Task: estimate the r²SCAN+U result for Fr2NiFeO4 (space group P21/m).
Answer: modulus of rigidity (G) 28 GPa and tensile modulus 74 GPa

Q: What does r2SCAN give for Hf3TaRh (space group I4mm)?
A: The modulus of rigidity (G) is 48 GPa and the tensile modulus is 129 GPa.

Task: estimate the r²SCAN+U result for V3Si2O8 (space group Pc).
Answer: modulus of rigidity (G) 99 GPa and tensile modulus 252 GPa

Task: estimate the r2SCAN result for YRuSiO6 (space group P-31c).
Answer: modulus of rigidity (G) 87 GPa and tensile modulus 225 GPa

Q: What does r2SCAN give for Pt5Ge (space group C2/m)?
A: The modulus of rigidity (G) is 53 GPa and the tensile modulus is 147 GPa.

Q: What does r²SCAN+rVV10 give for MgHgSe2 (space group Pmn21)?
A: The modulus of rigidity (G) is 15 GPa and the tensile modulus is 40 GPa.

Q: What does r2SCAN give for Lu2VMnC3 (space group Cm)?
A: The modulus of rigidity (G) is 108 GPa and the tensile modulus is 258 GPa.

Q: What does r2SCAN give for LaNbO3 (space group Pnma)?
A: The modulus of rigidity (G) is 59 GPa and the tensile modulus is 160 GPa.

Q: What does r2SCAN give for ScNbV4In2 (space group P4/mmm)?
A: The modulus of rigidity (G) is 40 GPa and the tensile modulus is 106 GPa.

Q: What does r²SCAN+U give for CrVO4-type VPO4 (space group Cmcm)?
A: The modulus of rigidity (G) is 69 GPa and the tensile modulus is 173 GPa.

Experimentally, Co3O4 (Fd-3m) has a shear modulus of 83.7 GPa (polycrystal, 295 K, resonant ultrasound spectroscopy) and a Young's modulus of 219 GPa (polycrystal, 295 K, resonant ultrasound spectroscopy).
Task: estimate the r²SCAN+U result for Co3O4 (space group Fd-3m).
Answer: modulus of rigidity (G) 89 GPa and tensile modulus 235 GPa

Q: What does PBEsol give for Nb3MnC (space group Cmcm)?
A: The modulus of rigidity (G) is 121 GPa and the tensile modulus is 311 GPa.